DFT results

- WO₃ (tungsten oxide) [P4̄2₁m]: HSE06@PBE calculated band gap 2.79 eV [experiment: WO3 (γ, monoclinic I): band gap 2.6 eV (298 K)]
- WTe3O12 [Pmm2]: r2SCAN+rVV10 (remark: doubtful) density of states within about 0.4 eV of the Fermi level 0.170 states/eV per atom
- PbFeVO₅ (lead iron vanadium oxide) [C2/m]: r2SCAN magnetic moment 0.00 μB/atom
- CHf₂N [C2], (001) in-plane biaxial strain of +1.5%: PBE density of states within about 0.4 eV of the Fermi level 0.236 states/eV per atom, energy relative to the unstrained cell 8.686 meV/atom, mean in-plane stress, positive in tension 7.737 GPa
- fluorite-type H₂Lu: r2SCAN bulk modulus 100 GPa
- fluorite-type Al2Cu [Fm-3m]: WC density of states within about 0.2 eV of the Fermi level 0.282 states/eV per atom, mean Fermi velocity 11.43 10⁵ m/s
- CsCl-type CoHf: PET-OMat-S (machine-learned potential) longitudinal speed of sound in a polycrystal 4.236 km/s, transverse speed of sound in a polycrystal 2.211 km/s, elastic Debye temperature 293.8 K
- B2 LuMg [Pm3̄m]: PBEsol (remark: without LO-TO splitting) highest zone-center phonon 226 cm-1
- PbGeO2, sheet: PBE electron effective mass 0.75 m_e
- CoRu3Si4 [Pm], at 6 GPa: LDA density of states within about 0.2 eV of the Fermi level 0.645 states/eV per atom, spin polarisation near the Fermi level 2.12 %, largest spin moment on one atom 0.186 μB
- L12 Ni₃Pt [Pm3̄m]: PBE (remark: doubtful) mean Fermi velocity 2.369 10⁵ m/s
- SbScSeTe₂, ultrathin sheet, +4% in-plane biaxial strain: r2SCAN mean distance to the nearest neighbour 2.900 Å, height between the outermost atoms 6.676 Å, shortest distance from Sb to its first shell of neighbours 2.834 Å, longest distance from Sb to its first shell of neighbours 2.834 Å
- ε-In₂S₃, (101̄0) in-plane biaxial strain of -1%: PET-OMat-S+D3(BJ) (machine-learned potential) energy relative to the unstrained cell 1.447 meV/atom, mean in-plane stress, positive in tension -1.047 GPa
- MgCoO2 [P3m1]: PET-OMat-S (machine-learned potential) (remark: not the ground state) bulk modulus 120 GPa
- BrCl₂La [Pm], ε_[100] = +3%, uniaxial: PBE0@PBE calculated smallest direct gap 6.841 eV
- WReTe₄ (tungsten rhenium telluride) [P6̄m2], external pressure of 3 GPa: rVV10 (remark: doubtful: the k-mesh, or the interpolation on it, may be too coarse) density of states at the Fermi level 0.678 states/eV per atom
- ZnCl2 [R-3m]: HSE06 calculated smallest direct gap 5.585 eV
- Be₂SSe [P4̄m2]: PBE+D3(BJ) calculated band gap 2.51 eV
- Ta-W compound TaW₂ [Fmmm], +2.4% strain along the [001] axis, no transverse cell relaxation: PBE calculated band gap 0.00 eV
- CoPt2Fe [Pmmm]: PBE (remark: doubtful: the average over energy may be far from the value at the Fermi level itself, and can even change the other way) density of states within about 0.2 eV of the Fermi level 0.998 states/eV per atom
- wurtzite AlN [P6₃mc]: PET-MAD-S 1.6 (machine-learned potential) volume 10.4 Å³/atom [experiment: volume 10.43 Å³/atom (diffraction)]
- HfTiS₄ (hafnium titanium sulfide) [P3m1]: GW (G0W0 from PBE) calculated band gap 1.26 eV
- NbSSe [P6̄m2], P6̄m2 chemical order, 5% hetero-pairs: GFN1-xTB (tight binding) volume 16.9 Å³/atom
- CsAlH₄ (cesium aluminum hydride) [Cmc2₁]: mBJ calculated band gap 4.90 eV